First-principles data

Calculations on Sr2ZnN2 (space group I4/mmm) (+1% biaxial strain in the (001) plane) with DFT-PBE yield a theoretical lowest direct bandgap of 0.884 eV. Calculations on orthorhombic Hg₂Mg₂SeSTe₂ (space group Pmm2) with DFT (LDA) yield a theoretical lowest direct bandgap of 0.413 eV. Calculations on KTaO3 (space group Pm-3m) (-3% biaxial strain in the (001) plane) with DFT (r2SCAN) yield a theoretical lowest direct bandgap of 3.260 eV. In the lab, unstrained KTaO3 (Pm-3m) shows a smallest direct gap of 4.35 eV (single crystal, spectroscopic ellipsometry). Calculations on orthorhombic KCu₂NbSe₄ (space group Ama2) (at 1 GPa) with SCAN yield a theoretical lowest direct bandgap of 1.605 eV. Calculations on orthorhombic tridymite (silica) (space group C222₁) (+2% strain along [010], no Poisson relaxation) with HSE06@PBE yield a theoretical lowest direct bandgap of 7.294 eV. In the lab, unstrained SiO2 (P42/mnm) shows an optical gap of 8.75 eV (single crystal, 290 K, optical absorption threshold). Calculations on an isolated sheet of SbInSe₂Te (under an in-plane biaxial strain of +1%) with PBE+D3 yield a theoretical lowest direct bandgap of 0.268 eV. Calculations on orthorhombic Ga₂B₂N₃As (space group Pmm2) with GLLB-SC yield a theoretical lowest direct bandgap of 2.348 eV. Calculations on trigonal Ba₂CaSn₃O₉ (space group P-3m1) with hybrid DFT (HSE06) yield a theoretical lowest direct bandgap of 3.060 eV. With GW (G0W0 from PBEsol), we obtain for tetragonal lanthanum aluminate (LaAlO₃) (space group I4/mcm) a theoretical lowest direct bandgap of 5.084 eV. Measurements on LaAlO3 (perovskite, R-3c) find a band gap of 5.6 eV. With LAK, we obtain for trigonal GaAl₂AsSb₂ (space group P3m1) (ε_biax = +2% in the (11-20) plane) a theoretical lowest direct bandgap of 0.424 eV. Calculations on monoclinic SnPtS₄ (space group P2/m) (ε_biax = -1.5% in the (001) plane) with GW (G0W0 from PBE) yield a theoretical lowest direct bandgap of 1.735 eV. With DFT-PBE, we obtain for trigonal Ga₂AlAsSb₂ (space group P3m1) a theoretical lowest direct bandgap of 0.230 eV. Calculations on orthorhombic Sn₂S₃Se (space group Imm2) (under uniaxial strain of +2.4% in the [100] direction) with DFT (r2SCAN) yield a theoretical lowest direct bandgap of 1.175 eV. With hybrid DFT (HSE06), we obtain for In6P5As (space group Pm) (+3% biaxial strain in the (001) plane, other dimensions held) (remark: doubtful: the step to a band edge, which was taken from another method's bands, may not hold here) a theoretical lowest direct bandgap of 0.829 eV. With DFT (LDA), we obtain for 4H-silicon carbide (space group P6₃mc) (initial structure: P63mc, variant 1) a theoretical lowest direct bandgap of 3.307 eV. Experiment gives SiC (3C, F-43m) a smallest direct gap of 6.0 eV (298 K). With HSE06@PBE, we obtain for monoclinic YLuTa₂O₈ (space group C2) (ε_biax = -1.2% in the (001) plane) a theoretical lowest direct bandgap of 6.088 eV. With hybrid DFT (HSE06), we obtain for cubic strontium titanate (space group Pm-3m) (under uniaxial strain of -1.2% in the [110] direction) a theoretical lowest direct bandgap of 3.638 eV. In the lab, unstrained SrTiO3 (cubic perovskite, Pm-3m) shows a smallest direct gap of 3.75 eV. Calculations on tetragonal lead titanate (space group P4mm) (at the lattice parameters of BaTiO₃) with GW (G0W0 from PBE) yield a theoretical lowest direct bandgap of 3.594 eV. With PW91, we obtain for a sheet of SnPtSe4 a theoretical lowest direct bandgap of 1.249 eV. Calculations on trigonal InScN₂ (space group P3m1) with HSEsol yield a theoretical lowest direct bandgap of 2.450 eV. With DFT-PBEsol, we obtain for GaAlBN3 (space group P3m1) (at 12 GPa) a theoretical lowest direct bandgap of 3.542 eV. With hybrid DFT (HSE06), we obtain for orthorhombic BaHfTi₂O₇ (space group Imma) (at 16 GPa) a theoretical lowest direct bandgap of 4.244 eV. Calculations on monoclinic hafnium oxide (space group P2₁/c) with HSEsol yield a theoretical lowest direct bandgap of 5.554 eV. In the lab, HfO2 (P21/c) shows a smallest direct gap of 5.61 eV (monoclinic, powder, 300 K, diffuse reflectance). With GW (G0W0 from PBEsol), we obtain for orthorhombic disilicon dinitride oxide (Si₂N₂O) (space group Cmc2₁) (ε_biax = +1.2% in the (001) plane) a theoretical lowest direct bandgap of 6.898 eV.